- (10-10) wurtzite CdTe surface, 16.2-Å-thick slab: r²SCAN+rVV10 electron affinity 4.13 eV [experiment: CdTe (F-43m): electron affinity 4.28 eV]
- Co3Sn2S2 in R-3m, #166: r²SCAN (remark: doubtful: the moment doesn't fit the electron count, so bands are partly filled on this k-mesh) maximum site-projected spin moment 1.061 μ_B [experiment: ordered moment 0.3 μB (rhombohedral shandite, for Co, earlier transport measurements as cited)]
- Sc2AlInN4 in P2/m, #10, Ti_Al, 1 in every 4 substituted: GGA-PBEsol substitutional energy -0.96 eV
- Bi4Sb4S6TeSe5 in Pm: PBE+D3(BJ) harmonic average of the effective mass of holes over crystal directions 0.460 m_0, enthalpy of mixing ΔH_mix from the Cm end members Bi2Sb2S3Se3 and Bi2Sb2S3Te3 7.311 meV atom⁻¹
- CuGaBr4 in C2/m, #12: r²SCAN+D3(BJ) theoretical E_gap 0.55 eV
- (100) CoNi2Si6 surface in I4/mmm, #139, 5.7-Å-thick slab: GGA-PBEsol density of states N(E) averaged over approximately EF ± 0.2 eV 0.519 states/eV per atom
- hexagonal Y2O3 in P-3m1, #164, Y_i (q = 0), yttrium-rich, 30 atoms/cell: DFT-LDA (remark: doubtful: it includes the strain energy of another functional's geometry) formation energy E_f 4.63 eV
- GeSi5 in P3m1, #156, Si_i (q = 0), simulation box of 24 atoms: GGA-PBE maximum host-atom displacement 0.156 Å
- Pt8GeSi3 in P2/m, neutral Si vacancy (site 1 of 2), 24-atom cell: r²SCAN density of states N(E) averaged over approximately EF ± 0.4 eV 0.306 states/eV per atom
- Al3As2Sb in I-4m2, (100) surface, 6.3 Å film: HSE theoretical minimum direct band gap 0.923 eV
- (100) TiNiGe2 surface in Pmn21, #31, 7.7-Å-thick slab: PW91 electron work function 4.33 eV
- CaB6 in Pm-3m, #221, Hf_Ca, 1 in every 8 substituted: GGA-PBEsol theoretical ε(lowest unoccupied) − ε(highest occupied) 0.000 eV
- L12 Ni3Mn in Pm-3m, (111) surface, 6.1 Å film: PW91 (remark: doubtful: it includes the strain energy of another functional's geometry) specific surface energy 2.39 J/m2
- Hf3ZrSe8 in P2/m, #10, V_Hf (q = 0) (site 3 of 3), simulation box of 24 atoms: DFT-LDA maximum site-projected spin moment 0.000 μ_B
- (100) Al5N3As2 surface in I-4m2, #119, 7.1-Å-thick slab: r²SCAN+rVV10 ionisation energy 3.94 eV
- ZrSn2PtSe8 in P2/m, sheet, 2 layers: PBE+D3(BJ) electron affinity 5.32 eV